Calculated properties

| Crystal | Space group | Theory | Rigidity modulus [GPa] | E-modulus [GPa] | experimental value |
|---|---|---|---|---|---|
| CsZnInTe3 | C2/c | r2SCAN+rVV10 | 9 | 24 | - |
| Tl₂Ba₂Mg₁₁Sb₂F₃₄ | P-1 | r²SCAN | 27 | 70 | - |
| Na₃NbO₄ | P2/c | r2SCAN+rVV10 | 53 | 132 | - |
| YLF (LiYF₄) | - | r²SCAN | 34 | 90 | shear modulus 32 GPa, Young's modulus 75 GPa |
| HfBeSi | P63/mmc | r²SCAN | 127 | 298 | - |
| NiTiO₃ | R3c | r2SCAN+U | 85 | 223 | - |
| Mn₃Sb | Cmcm | r²SCAN | 34 | 88 | - |
| Ta4CoSi | P4/mbm | r²SCAN | 122 | 311 | - |
| SnSe2 | P42/nmc | r2SCAN+rVV10 | 13 | 34 | - |
| Si₃B₄O₁₂ | P1 | r2SCAN+rVV10 | 18.5 | 44 | - |
| LaSn₃ | R-3m | DFT-LDA | 24 | 64 | LaSn3 (Pm-3m): Young's modulus 64 GPa (nanoindentation) |
| Cs3AlBi2 | P21/c | r2SCAN+rVV10 | 6 | 15 | - |
| Tl₆PbBr₈ | R-3 | r2SCAN+rVV10 | 4 | 12 | - |
| AgAu₃Si₄P₄ | P6₃mc | r²SCAN | 40 | 103 | - |
| C14 TiMn₂ | - | r²SCAN | 93 | 206 | Young's modulus 217 GPa (micro-indentation at room temperature) |
| RbTlSe | R3m | r2SCAN+rVV10 | 8 | 21 | - |